Crystal & Space group & System & Theory & Remark & Result & measured \\
\hline
monoclinic CuZnMn₃O₈ & Cm & - & DFT-PBE & - & crystal density 5.17 g/cm3; E_hull (compound itself excluded from the hull) 7 meV/atom; energy of cohesion 4.65 eV/atom & - \\
monoclinic Fe₂O₃ & C2/m & - & r2SCANh & - & average volume per atom 10.9 A^3/atom & Fe2O3 (R-3c): volume 10.09 Å³/atom (diffraction) \\
trigonal MgZrI₄ & P3m1 & - & r2SCAN+rVV10 & - & weight loss as iodine in the first decomposition step 40.7 % & - \\
cubic Cs₂PtHg & Fm3̄m & - & hybrid DFT (HSE06) & - & theoretical Eg 0.72 eV & - \\
Li2PbGeS4 & I-42m & - & r2SCANh & - & average volume per atom 20.8 A^3/atom & - \\
hexagonal LiReO₄ & P6₄22 & - & DFT-PBE & - & crystal density 3.37 g/cm3; E_hull (compound itself excluded from the hull) -187 meV/atom; energy of cohesion 5.59 eV/atom & LiReO4 (phase not stated): density 4.61 g/cm³ \\
monoclinic Bi₂NiTiO₆ & Pc & - & DFT (r2SCAN) & - & crystal density 8.27 g/cm3; E_hull (compound itself excluded from the hull) 23 meV/atom; energy of cohesion 4.97 eV/atom & - \\
rhombohedral Bi₂Se₃ & R3̄c & - & r2SCAN+rVV10 & - & heat of formation -0.36 eV/atom & Bi2Se3 (R-3m): formation enthalpy -139.6 kJ/mol (powder, 298 K, EMF of concentration cells) \\
cubic spinel ZnIn₂S₄ & - & - & DD-RSH-CAM with spin-orbit coupling & - & theoretical DD-RSH-CAM Eg(min. direct) − Eg(fundamental) 0.07 eV & - \\
trigonal MgMn₂As₂ & P3̄m1 & - & r2SCAN+rVV10 & - & crystal density 4.90 g/cm3; E_hull (compound itself excluded from the hull) -11 meV/atom; energy of cohesion 3.52 eV/atom & - \\
orthorhombic BaLuCuSe₃ & Cmcm & gap: HSE06, wavelength: 589, thickness: 500 & r2SCAN with independent particles and HSE06's gap, where absorption reaches 1 per μm & by direct transitions alone, 0.79 eV above the indirect gap & photon energy at α = 1 × 10⁴ cm⁻¹ 2.57 eV & - \\
monoclinic ordered W₀.₅Mo₀.₅O₃ & P2/c & - & hybrid DFT (HSE06) & - & total magnetic moment per atom 0.00 μ_B/atom & - \\
monoclinic ThHfTe₅ & P2₁/m & start: r²SCAN & G₀W₀@r2SCAN & - & smallest direct energy gap from single-shot GW with r²SCAN orbitals and eigenvalues 1.25 eV; energy difference between the lowest direct and fundamental quasiparticle gaps (G₀W₀, r²SCAN starting point) 0.10 eV & - \\
G-phase Sc₆Co₁₆Si₇ & - & - & DFT (r2SCAN) & - & heat of formation -0.54 eV/atom & - \\
orthorhombic BaSrCr₂Se₄ & Pmmn & - & DFT-PBE & - & average volume per atom 27.4 A^3/atom & - \\
orthorhombic ordered Sr₀.₅Ca₀.₅O & Pmmn & - & r2SCAN+rVV10 & - & total magnetic moment per atom 0.00 μ_B/atom & - \\
monoclinic Ag₂NiO₂ & C2/m & - & DFT (r2SCAN) & - & average volume per atom 11.9 A^3/atom & volume 11.82 Å³/atom (diffraction) \\
NaLiLu2O4 & P2/c & - & hybrid DFT (HSE06) & - & theoretical Eg 5.64 eV & - \\
ScFeC & P42/mmc & - & DFT (r2SCAN) & - & total magnetic moment per atom 0.00 μ_B/atom & - \\
tetragonal KMgAlP₂ & I4̄m2 & - & DD-RSH-CAM & - & theoretical Eg 2.54 eV & - \\
RbRuO4 & Pnma & - & DFT (r2SCAN) & - & maximum altermagnetic splitting ΔE_max 0.00 eV; average altermagnetic spin splitting 0.000 eV; stabilization energy of the best altermagnetic state over the best non-altermagnetic state 0.0 meV per magnetic atom & - \\
orthorhombic LuFeCo & Imma & transition: Curie & r2SCAN linear response, Monte Carlo & - & Curie temperature from linear response 1239 K & - \\
orthorhombic LaYMg₂Co₄ & Pmm2 & - & DFT (r2SCAN) & - & average volume per atom 19.1 A^3/atom & - \\
As2O3 & Fdd2 & - & r2SCAN+rVV10 & - & crystal density 3.96 g/cm3; E_hull (compound itself excluded from the hull) 55 meV/atom; energy of cohesion 4.18 eV/atom & As2O3 (phase not stated): density 3870 kg/m³; As2O3 (arsenolite, Fd-3m): cohesive energy 4.1007 eV per atom (0 K) \\